In2N7Sc5 (space group C2/m, No. 12), -0.75% biaxial strain in the (001) plane by PBEsol => mean atomic volume 11.5 Å³/atom
CoO3Zr (space group R3c, No. 161), on the lattice of MnZrO3 by PBE (remark: doubtful) => computed band gap Eg 0.52 eV
GaIn3Se4, freestanding sheet by PBE => cell length a 4.010 Å, unit cell dimension b 6.962 Å, average nearest-neighbor distance ⟨dNN⟩ 2.609 Å, vertical height h between the lowest and highest atoms 5.365 Å
MoS9W2 (space group Cmmm, No. 65), at 1 GPa by LDA => density of states within about 0.4 eV of the Fermi energy 0.624 states/eV per atom
AsInPSb (space group Pmm2, No. 25), on the lattice of InGaPAs by PBEsol => density of states within about 0.2 eV of the Fermi energy 0.491 states/eV per atom
BiCuO2 (space group P4mm, No. 99), at 2 GPa by PBEsol => cell length a 4.006 Å, c 3.380 Å, density ρ 9.322 g/cm3, average nearest-neighbor distance ⟨dNN⟩ 2.099 Å, smallest first-neighbour distance of oxygen 2.027 Å, maximum first-shell O–neighbour separation r_max 2.027 Å
BaO6SrZr2 (space group P4/mmm, No. 123), at 4 GPa by PBE0@PBE => computed band gap Eg 5.82 eV
cubic Cl3CsTl (space group Fm-3m, No. 225), +3% uniaxial strain along [111] by HSE06@PBE => computed band gap Eg 0.94 eV [lab value: unstrained Cl3CsTl (perovskite): optical gap 2.5 eV (approximate)]
AsBi4BrO4 (space group C2/m, No. 12), -2% biaxial strain in the (001) plane by SevenNet-l3i5 (machine-learned potential) => E(ε) − E(0) 4.579 meV/atom, average in-plane normal stress (+ tensile, − compressive) -1.846 GPa
WZ AlAs by GFN1-xTB (tight binding) (remark: without LO-TO splitting) => ω_max(Γ) 343 cm^-1 [lab value: AlAs (zinc blende, F-43m): highest zone-centre phonon 363 cm⁻¹ (Raman)]
InSbTe3, freestanding sheet by PBEsol (remark: doubtful) => valence band maximum below the vacuum level 4.83 eV
YNbO4 (space group P-1) by SevenNet-0 (machine-learned potential) => formation energy -3.09 eV atom⁻¹
CoNi4Si10 (space group I4/m, No. 87) by r2SCAN => mean atomic volume 12.8 Å³/atom
BInN2 (space group R3m, No. 160), at 10 GPa by r2SCAN => computed band gap Eg 1.15 eV
Sr2HfPbO6 (space group Amm2), on the lattice of Sr2HfTiO6 by PBE (remark: doubtful) => directionally averaged hole effective mass (harmonic mean) 1.271 m_e
In3GaP4 (space group Cm), +0.5% uniaxial strain along [001] by r2SCAN => computed band gap Eg 0.99 eV [lab value: In0.75Ga0.25P (P63mc): band gap 1.6 eV (nanostructure, 10 K, photoluminescence assigned to band-to-band emission)]
InO7ScSi2 (space group C2, No. 5) by PBE => computed band gap Eg 3.28 eV
Al2GaN3 (space group Cm, No. 8), +0.75% biaxial strain in the (010) plane by HSE06@PBE => computed band gap Eg 4.64 eV [lab value: Al2GaN3 (alloy, P63mc): band gap 4.87 eV (film, optical transmittance and reflectance)]
HgMnTe2 (space group Pmmm) by PBE (remark: doubtful: it includes the strain energy of another functional's geometry) => formation energy 0.02 eV atom⁻¹
C2FeN2S2 (space group P-1, No. 2), +0.8% biaxial strain in the (001) plane by rVV10 => cell length a 3.693 Å, unit cell dimension b 5.477 Å, c 5.822 Å, density ρ 2.585 g/cm3, average nearest-neighbor distance ⟨dNN⟩ 1.419 Å, smallest first-neighbour distance of carbon 1.176 Å
cubic CsPbBr3 (space group Pm-3m), -0.8% uniaxial strain along [111] by r2SCAN => directionally averaged hole effective mass (harmonic mean) 0.177 m_e, E(ε) − E(0) 0.119 meV/atom, uniaxial stress σ (positive in tension) -0.106 GPa [lab value: unstrained CsPbBr3 (Pnma): hole mass 0.26 m_e (angle-resolved photoelectron spectroscopy)]
InGa5P6 (space group P3m1), +1.8% shear strain between [1-100] and [11-20] by PBEsol => directionally averaged hole effective mass (harmonic mean) 0.311 m_e, E(ε) − E(0) 1.025 meV/atom, shear stress 0.871 GPa
antifluorite CMg2 by LDA => average electron effective mass 0.26 m_e
AgHF2 (space group R-3m) by GW (G₀W₀@PBE) => computed smallest valence-to-conduction band gap at the same k-point 4.551 eV
InSb3SeTe5 (space group Cm) by PBE+D3(BJ) => mean atomic volume 29.8 Å³/atom
OSn (space group Pmn2_1, No. 31), -1% biaxial strain in the (010) plane by LDA => wavenumber of the lowest-lying optical phonon at the Brillouin zone centre (negative if imaginary) 99.17 cm^-1
PbSiO3 (space group Pm-3m) by MACE-MPA-0 (machine-learned potential) => bulk modulus K 148 GPa [lab value: PbSiO3 (P2/c): bulk modulus 52 GPa (synchrotron X-ray diffraction in a diamond anvil cell with helium)]
body-centered cubic Ti by PBE => mean atomic volume 17.1 Å³/atom [lab value: volume 17.68 Å³/atom (298 K, diffraction)]
Na3P (space group Fm-3m, No. 225) by MACE-MPA-0 (machine-learned potential) => mean atomic volume 21.5 Å³/atom [lab value: Na3P (P63/mmc): volume 23.32 Å³/atom (165 K, diffraction)]
Cu6PdPt (space group Fm-3m, No. 225) by PBE => N(EF) 0.406 states/eV per atom
TeZn by B3LYP => computed band gap Eg 2.19 eV [lab value: band gap 2.39 eV (2 K)]
c-BP, +1.5% biaxial strain in the (001) plane by PET-OMat-S (machine-learned potential) => E(ε) − E(0) 5.509 meV/atom, average in-plane normal stress (+ tensile, − compressive) 4.967 GPa